cubic Sn2ClF3 (space group P2_13, cubic) by r²SCAN -> phonon cutoff frequency 461 1/cm, highest Γ-point LO phonon wavenumber 461 1/cm, mean vibrational frequency 184 1/cm, TD derived from the average phonon frequency 353 K, largest phonon DOS gap 44 1/cm, ZPE 34.2 meV per atom
monoclinic SrTi(PO4)2 (space group C2/c, monoclinic) by r²SCAN -> phonon cutoff frequency 1195 1/cm, highest Γ-point LO phonon wavenumber 1194 1/cm, mean vibrational frequency 482 1/cm, TD derived from the average phonon frequency 924 K, largest phonon DOS gap 235 1/cm, ZPE 89.6 meV per atom
InTe (space group R3m) by r2SCAN+rVV10 -> phonon cutoff frequency 206 1/cm, mean vibrational frequency 107 1/cm, TD derived from the average phonon frequency 205 K, largest phonon DOS gap 33 1/cm, ZPE 19.9 meV per atom, isochoric specific heat capacity (298 K) 0.200 J/(g K) [experimental value: InTe (I4/mcm): Debye temperature 169 K (single crystal, calorimetric, T^3 term of the specific heat)]
tetragonal ordered Mg0.25Zn0.75Se (space group I-42m, tetragonal) by r²SCAN -> phonon cutoff frequency 315 1/cm, highest Γ-point LO phonon wavenumber 315 1/cm, mean vibrational frequency 163 1/cm, TD derived from the average phonon frequency 313 K, largest phonon DOS gap 51 1/cm, ZPE 30.3 meV per atom
tetragonal MgPa4O10 (magnesium protactinium oxide) (space group I4/m, tetragonal) by r²SCAN (remark: may be too low, without LO-TO splitting) -> phonon cutoff frequency 532 1/cm
orthorhombic Zn2InPN4 (space group Pmn2_1, orthorhombic) by r²SCAN -> phonon cutoff frequency 959 1/cm, highest Γ-point LO phonon wavenumber 959 1/cm, mean vibrational frequency 435 1/cm, TD derived from the average phonon frequency 835 K, largest phonon DOS gap 157 1/cm, ZPE 81.0 meV per atom
trigonal ScAlWO6 (scandium aluminum tungsten oxide) (space group P-31c, trigonal) by r²SCAN -> phonon cutoff frequency 844 1/cm, mean vibrational frequency 414 1/cm, TD derived from the average phonon frequency 795 K, largest phonon DOS gap 47 1/cm, ZPE 77.0 meV per atom, isochoric specific heat capacity (298 K) 0.454 J/(g K)
rhombohedral SrGe2P2 (space group R-3m, rhombohedral) by r2SCAN+rVV10 (remark: may be too low, without LO-TO splitting) -> phonon cutoff frequency 319 1/cm